First-principles data

We ran SevenNet-l3i5 (machine-learned potential) on Pb₃SnSTe₃ (P4/mmm, tetragonal) (remark: without LO-TO splitting) and found that its ω_max(Γ) is 152 1/cm. We ran PET-OMAD-S (machine-learned potential) on ordered Ga₀.₇₅In₀.₂₅As (P4̄3m, cubic) and found that its compression modulus is 59 GPa. When perovskite potassium trifluoronickelate (+0.8% (001) biaxial strain) is calculated with RPBE (remark: doubtful), the total energy per atom referenced to zero strain is 0.760 meV/atom and the mean in-plane normal stress in the tension-positive convention is 1.070 GPa. We ran r²SCAN+D3(BJ) on ordered Hg₀.₅Zn₀.₅S (P3m1, trigonal) and found that its hole conductivity effective mass (directional harmonic mean) is 0.316 m0. When SiH (P3̄m1, trigonal) (-3% (0001) biaxial strain, out-of-plane dimension fixed) is calculated with DFT (r2SCAN), the electron band mass is 0.29 m0. We ran DFT-LDA on CaMoS₂Cl (I4̄m2, tetragonal) (-3% strain applied along the [100] axis) and found that its DOS near E_F (about ±0.2 eV) is 0.535 states/eV per atom and its uniaxial stress σ (positive in tension) is -1.837 GPa. When niobium monophosphide (I4₁md, tetragonal) is calculated with DFT (PBE), the elastic stiffness constant C44 is 106.2 GPa, the polycrystalline Poisson's ratio ν (Hill average) is 0.258, the polycrystalline longitudinal elastic wave velocity v_l is 7.216 km s⁻¹, the v_t (polycrystal) is 4.124 km s⁻¹ and the θ_D from elastic constants is 541.7 K. When it is measured, the C44 is 109 GPa (tetragonal non-centrosymmetric, single crystal, 77 K, ultrasound pulse-echo). We ran rev-vdW-DF2 on an atomically thin sheet of SnGeSeTe (remark: doubtful) and found that its ionization potential (IP) is 4.1 eV. When GeSi₂C₂Sn (Imm2, orthorhombic) (+0.75% (010) biaxial strain) is calculated with DFT (r2SCAN), the lattice constant a is 3.137 angstrom, the b is 11.41 angstrom, the unit-cell parameter c is 5.011 angstrom, the density is 5.029 g/cm3, the average nearest-neighbor distance is 2.050 angstrom and the d_min(Sn–first shell) is 2.398 angstrom. We ran DFT-LDA on CdI2-type hafnium(IV) selenide and found that its cell volume per atom is 23 Å3/atom. When chromium disilicide (P6₄22, hexagonal) (-1.5% (0001) biaxial strain) is calculated with DFT (PBEsol) (remark: without LO-TO splitting), the ω_max(Γ) is 494 1/cm. Experimentally, CrSi2 (P6222) has a highest zone-centre phonon of 456 cm⁻¹ (the highest Raman-active mode, at 295 K, by Raman spectroscopy, on a single crystal). When W₃Co₈Al (R3m, rhombohedral) is calculated with PET-OMat-S (machine-learned potential), the cell volume per atom is 12 Å3/atom. We ran revPBE on tetragonal zinc difluoride and found that its E_f is -2.2 eV per atom. When it is measured, the formation enthalpy is -2.64 eV/atom (tetragonal). When alpha-cristobalite SiO2 (P41212) is calculated with DFT (PBE), the energy relative to the P1 phase is -40.46 meV/atom. We ran LAK on C₃Si (P3m1, trigonal) (remark: doubtful: it includes the strain energy of another functional's geometry) and found that its E_f is 0.4 eV per atom. We ran rVV10 on LiH₄CoO₄ (P1̄, triclinic) (remark: doubtful) and found that its electron band mass is 1.08 m0.